Calculated properties

Formula; Symmetry; System; lab value; Method; Remark; Result
PdZn5; P-62m; neutral Pd vacancy, 36-atom cell; -; r²SCAN; -; "mean radial displacement of the defect's first coordination shell (positive outward) -0.037 Å; maximum host-atom displacement 0.052 Å"
Ti₅Co₃Al₂; P4/mmm, tetragonal; (110) facet, 6.1 Å film; -; BEEF-vdW; doubtful: it includes the strain energy of another functional's geometry; surface energy per unit area 1.85 J/m2
L21 ZrCo₂Al; -; -; -; GGA-PBEsol; -; "DOS within ~0.2 eV of EF 0.482 states/eV per atom; mean Fermi velocity ⟨vF⟩ 3.313 10⁵ m/s; spin polarization ratio near the Fermi energy 59.08 %; highest spin magnetic moment among all atomic sites 0.574 μ_B"
AgZn₄; C2/m, monoclinic; (001) facet, 11.0 Å film; -; HSE; doubtful; electron work function 4.03 eV
Hf₃TaSe₈; P2/m, monoclinic; -; -; rVV10; -; cell volume per atom 24.9 A^3/atom
LaVNiP₂; I4̄m2, tetragonal; (100) facet, 7.6 Å film; -; r²SCAN; -; net spin moment 0.40 Bohr magnetons per atom
ScBiSe₃; P2₁/m, monoclinic; (010) facet, 7.9 Å film; -; GGA-PBEsol; -; surface energy per unit area 0.53 J/m2
L21 NbCo₂Al; -; -; ordered moment 0.67 μB (for Co); HSE; -; "DOS within ~0.2 eV of EF 0.177 states/eV per atom; spin polarization ratio near the Fermi energy 59.46 %; highest spin magnetic moment among all atomic sites 1.383 μ_B"